Task: estimate the revPBE+D3 result for B11 TiAu [P4/nmm].
Answer: V/N 16.1 Å³ per atom
In the lab, TiAu (Pm-3m) shows a volume of 17.23 Å³/atom (diffraction).

Q: What does r²SCAN-L give for monoclinic Bi<sub>2</sub>Hg<sub>3</sub>S<sub>2</sub>Cl<sub>8</sub> [#12]?
A: The a is 13.127 Å, the b lattice parameter is 7.502 Å, the lattice parameter c is 9.381 Å and the unit cell parameter beta is 117.24 deg.
Experiment gives it a = 12.938, b = 7.383, c = 9.261 Å (on the paper's own axes).

Q: What does B3LYP give for pretulite (scandium orthophosphate)?
A: The V/N is 10.7 Å³ per atom.
Experimentally, it has a volume of 10.43 Å³/atom (diffraction).

Q: What does revPBE+D3 give for NaBO2 [R-3c]?
A: The calculated direct band gap is 4.53 eV.

Q: What does PBE+U give for braunite (Mn<sub>7</sub>SiO<sub>12</sub>)?
A: The total magnetic moment per atom is 1.45 μ_B/atom.

Task: estimate the PBE result for monoclinic InSb<sub>2</sub>S<sub>4</sub>Cl [#12].
Answer: V/N 26.0 Å³ per atom
In experiments on it, the volume is 24.32 Å³/atom (293 K, diffraction).

Task: estimate the optB86b-vdW result for fluorite cerium(IV) oxide.
Answer: TO phonon frequency at Γ 275 1/cm
As measured, it has a zone-centre TO phonon of 275 cm⁻¹ (F1u mode).

Task: estimate the optB86b-vdW result for alpha-Ti [P63/mmc].
Answer: V/N 16.9 Å³ per atom
Experiment gives it a volume of 17.66 Å³/atom (diffraction).